Computed values

| crystal | space group | case | method | remark | result | experiment |
|---|---|---|---|---|---|---|
| Cu2NbVO6 | R3, no. 146 | - | r2SCAN0 | - | calculated band gap Eg 2.36 eV | - |
| MgCdZn4S6 | P3m1, no. 156 | - | HSE06 | - | effective mass of electrons 0.21 mₑ | - |
| Ag2ZnGeS2Se2 | Fmm2, no. 42 | - | MACE-MPA-0+D3(BJ) (machine-learned potential) | - | E_f -0.34 eV per atom | - |
| La6Mn2InGaS14 | P3, no. 143 | FM | HSE06 | - | calculated band gap Eg 2.80 eV | - |
| Ba2CaB6O12 | R-3, no. 148 | - | HSE06 | - | lattice parameter a 7.168 Å; c 18.00 Å; mass per unit volume 3.555 g/cm3; nearest-neighbor distance averaged over all atoms 1.533 Å | a = 7.165, c = 17.68 Å (diffraction) |
| GaSe | Fm-3m | - | r2SCAN-L | - | E_f -0.37 eV per atom | GaSe (phase not stated): formation enthalpy = -146.4 kJ/mol (298 K) |
| Pd2F5 | C2/c, no. 15 | - | PET-OMat-S (machine-learned potential) | - | V/N 14.0 Å³/atom | - |
| MgZnO2 | Cm | +1.6% biaxial strain in the (001) plane, other dimensions held | HSE06@PBE | - | calculated Eg^dir 3.537 eV | MgZnO2 (alloy, P63mc): band gap = 4.5 eV (film) |
| SrNiZnSi | R3m, no. 160 | - | SevenNet-l3i5 (machine-learned potential) | - | E_f -0.41 eV per atom | - |
| PbNbO3 | Pm-3m | on the lattice of PbTiO3 | PBEsol+DMFT | - | calculated band gap Eg 0.00 eV | - |
| TaCuSi | P63/mmc | on the lattice of HfCuSi | r²SCAN | - | elastic stiffness constant C33 163.1 GPa; elastic stiffness constant C44 85.40 GPa; Poisson's ratio (Hill) 0.295; speed of sound (longitudinal, polycrystalline) 4.767 km/s; polycrystalline transverse sound velocity 2.570 km/s; Debye characteristic temperature from elastic data 344.4 K | - |
| CsCaP | P4/nmm, no. 129 | - | r²SCAN | - | calculated Eg^dir 2.111 eV | - |
| Al2GeS | I-42d, no. 122 | under 2 GPa | B1WC | - | calculated band gap Eg 1.82 eV | - |
| Rh6NiPt | Cmmm, no. 65 | - | r²SCAN | - | lattice parameter a 5.363 Å; lattice parameter b 7.580 Å; c 5.367 Å; mass per unit volume 13.26 g/cm3; nearest-neighbor distance averaged over all atoms 2.651 Å | - |
| FeIr6Cu | P4/mmm | -2.4% uniaxial strain along [110] | HSE12s | - | electronic density of states near the Fermi level (within about 0.2 eV) 0.634 states/eV per atom; DOS spin polarization near EF -32.88 %; highest spin magnetic moment among all atomic sites 3.817 Bohr magnetons | - |
| GaNi2Al | Fm-3m, no. 225 | - | PET-OMat-S (machine-learned potential) | - | V/N 12.1 Å³/atom | - |
| holmium polonide | I4/mmm, no. 139 | - | GGA-PBEsol | doubtful | electronic density of states near the Fermi level (within about 0.4 eV) 2.532 states/eV per atom | - |
| Ir5Ag | P4/mmm, no. 123 | at the lattice parameters of Ir5Cu | PET-OMAD-S (machine-learned potential) | - | bulk elastic modulus 389 GPa | - |
| In3GaN2As2 | Cm, no. 8 | - | r²SCAN | - | lattice parameter a 12.40 Å; lattice parameter b 3.850 Å; c 6.749 Å; mass per unit volume 6.181 g/cm3; nearest-neighbor distance averaged over all atoms 2.202 Å; interaxial angle β in the conventional cell 99.14 degrees | - |
| Nb4GaO8 | F-43m, no. 216 | - | GGA-PBEsol | - | E_f -2.27 eV per atom | - |
| Fe2Al2Si | P-3m1 | - | r²SCAN | - | mass per unit volume 4.978 g/cm3; nearest-neighbor distance averaged over all atoms 2.371 Å; lattice parameter a 3.896 Å; c 4.917 Å; mean bond length between the Fe site and its 11 nearest neighbours 2.478 Å | - |
| Zr6TiV3Ag2 | I4mm | - | GGA-PBEsol | doubtful | lattice parameter a 4.568 Å; c 21.36 Å; mass per unit volume 7.179 g/cm3; nearest-neighbor distance averaged over all atoms 2.860 Å | - |
| Cu4Ge | P4/nbm, no. 125 | - | PBEsol+SOC | doubtful: it relaxed to a cell whose proportions differ from the given one's by over 8% | E_f 0.14 eV per atom | - |
| Li4LuSc3Te8 | C2/m, no. 12 | - | PET-OMat-S (machine-learned potential) | - | Hill shear modulus 26.73 GPa; VRH Young's modulus 66.14 GPa; Poisson's ratio (Hill) 0.237; speed of sound (longitudinal, polycrystalline) 3.805 km/s; polycrystalline transverse sound velocity 2.233 km/s; Debye characteristic temperature from elastic data 247.8 K | - |